crystal, symmetry, system, functional, remark, result, lab value
L12 ScIn3, -, -, PBEsol, -, average volume per atom 22.2 Å3/atom, volume = 22.18 Å³/atom (diffraction)
Sc5Al2N7, R-3m, +2% uniaxial strain along [0001], PET-MAD-S 1.6 (machine-learned potential), -, average volume per atom 10.5 Å3/atom, -
orthorhombic Ta2NbWAl12, Pmmm, -, optB88-vdW, -, calculated band gap E_g 0.00 eV, -
AlGa2P3, Cc, -, LDA, without LO-TO splitting, highest phonon wavenumber at q = 0 (without LO–TO splitting) 444 cm⁻¹, -
orthorhombic Ta2O5, Pmmn, "(100) biaxial strain, ε = +1%", PET-OMat-S (machine-learned potential), -, energy relative to the unstrained structure 2.920 meV atom⁻¹; average in-plane stress (tensile positive) 3.187 GPa, -
tetragonal PtCdS2, P4/mmm, -, PBEsol, without LO-TO splitting, highest phonon wavenumber at q = 0 (without LO–TO splitting) 297 cm⁻¹, -
monoclinic MgCd2BeTe4, Cm, -, MACE-MPA-0+D3(BJ) (machine-learned potential), -, lowest optical phonon frequency at Γ (imaginary shown as negative) 24.22 cm⁻¹, -
trigonal SnGe2SeTe2, P-3m1, -, PET-OMat-S (machine-learned potential), -, ΔH_f -0.17 eV atom⁻¹, -
ScInO3, R-3c, -, PBE, -, hole effective mass (harmonic mean over directions) 0.780 m₀; VRH shear modulus G 57.20 GPa; VRH-averaged elastic modulus E 151.2 GPa; elastic stiffness c11 259.8 GPa; elastic stiffness c12 161.3 GPa, -
tetragonal Ta2Nb2CuAgAl10, I4/mmm, "(001) biaxial strain, ε = +2%", PET-MAD-S 1.6 (machine-learned potential), -, average volume per atom 16.2 Å3/atom, -
Pt4S5Te2Se, -, sheet, r2SCAN, -, calculated band gap E_g 1.14 eV, -
monoclinic Ti3VB4, Pm, "(001) biaxial strain, ε = +1%", PBE, -, average volume per atom 10.4 Å3/atom, -
trigonal PbMgS2, P3m1, -, r2SCAN, -, "calculated direct gap E_g,dir 1.818 eV", -
trigonal HgBe3S3Se, P3m1, -, PBE0@PBE, -, calculated band gap E_g 2.88 eV, -
trigonal ReMoWSe9, P3m1, -, PET-MAD-S 1.6 (machine-learned potential), -, lowest optical phonon frequency at Γ (imaginary shown as negative) -53.01 cm⁻¹, -
monoclinic ordered Sn0.25Si0.75O2, P2/m, "(001) biaxial strain, ε = +0.8%", PBEsol, -, hole effective mass (harmonic mean over directions) 1.299 m₀; energy relative to the unstrained structure 1.363 meV atom⁻¹; average in-plane stress (tensile positive) 3.373 GPa, -
cubic W15Co, Pm-3m, -, EAM (force field), -, average volume per atom 15.7 Å3/atom, -
GeGa2S4, R-3m, -, WC, -, electronic DOS in a window of about ±0.2 eV centered on the Fermi energy 0.148 states/eV per atom, -
wurtzite AlP, P6_3mc, -, PBE0@PBE, -, "calculated direct gap E_g,dir 3.813 eV", "AlP (cubic, F-43m): smallest direct gap = 3.6 eV (4.2 K, at Γ point)"
rhombohedral Co3NiGe4, R3, "(0001) biaxial strain, ε = -0.8%", PBEsol, -, energy relative to the unstrained structure 1.550 meV atom⁻¹; average in-plane stress (tensile positive) -2.616 GPa, -
CaHfAl5Sb5, Cm, +1% biaxial strain in the (010) plane, PBEsol, -, electronic DOS in a window of about ±0.4 eV centered on the Fermi energy 0.433 states/eV per atom; energy relative to the unstrained structure 0.876 meV atom⁻¹; average in-plane stress (tensile positive) 0.716 GPa, -
tetragonal LiOH, P4/nmm, -, GW (G₀W₀@PBE), -, "calculated direct gap E_g,dir 7.479 eV", -
tetragonal NiAgCu2, P4mm, -, SevenNet-0 (machine-learned potential), -, average volume per atom 13.1 Å3/atom, -
Ti8CN3, C222, -, r2SCAN, -, first-shell C bond distance (max.) 2.091 Å, -